Calculated properties

Sc3Hf2ZrRu3Ir3 (space group No. 44), -2.25% biaxial strain in the (010) plane, other dimensions held
functional: MACE-MPA-0 (machine-learned potential)
strain energy: 23.82 meV per atom
mean in-plane stress (negative in compression): -10.60 GPa

C5H5Cl3Ti (space group P21/m), at 1.5 GPa
functional: r2SCANh
calculated minimum direct band gap: 3.615 eV

Gd3TiO (space group No. 115), on the lattice of Gd3ZrO
functional: MACE-MPA-0 (machine-learned potential)
bulk modulus B: 63 GPa

In6AlAs6P (space group No. 160), -1% biaxial strain in the (0001) plane
functional: SCAN+rVV10
calculated E_g: 0.22 eV

MgCdS2 (space group No. 38)
functional: DFT (PBEsol)
elastic Debye temperature θ_D: 204.5 K

MoRhCoCu (space group No. 216)
functional: SCAN
remark: not the ground state
net magnetic moment μ: 0.29 μ_B/atom

HfSnS3Se (space group No. 8), -1.6% uniaxial strain along [010]
functional: r2SCAN+D3(BJ)
electronic DOS in a window of about ±0.2 eV centered on the Fermi energy: 0.064 states/eV per atom
strain energy: 2.590 meV per atom
longitudinal stress in uniaxial tension (+) or compression (−): -2.033 GPa

Sr2SiO4 (space group I4/mmm)
functional: DFT (PBEsol)
lowest zone-center optical phonon frequency (negative if imaginary): 146.5 cm⁻¹
average high-frequency dielectric constant: 3.851
directionally averaged long-wavelength refractive index: 1.962
birefringence (n_e − n_o): -0.011
experiment: Sr2SiO4 (phase not stated): refractive index 1.732 (at 589 nm, middle principal value)

Ca2SnSiP4 (space group No. 82), on the lattice of Cd2SnSiP4
functional: DFT (PBEsol)
remark: doubtful
hole effective mass (harmonic mean over directions): 1.503 m_0

In5BN5P (space group No. 8)
functional: vdW-DF2
electronic DOS in a window of about ±0.4 eV centered on the Fermi energy: 0.044 states/eV per atom

C3H5N3O8 (space group Cmc21), at 4 GPa
functional: r2SCAN+D4
atomic volume: 8.6 A^3/atom
experiment: C3H5N3O8 (Cmc21) at ambient pressure: volume 10.48 Å³/atom (293 K, diffraction)

MgLi2SnS4 (space group No. 121)
functional: MACE-MPA-0 (machine-learned potential)
elastic modulus C44: 24.71 GPa
Voigt-Reuss-Hill Poisson ratio ν_VRH: 0.285
polycrystalline longitudinal sound velocity: 4.836 km/s
transverse acoustic velocity v_T in polycrystalline form: 2.653 km/s
elastic Debye temperature θ_D: 311.9 K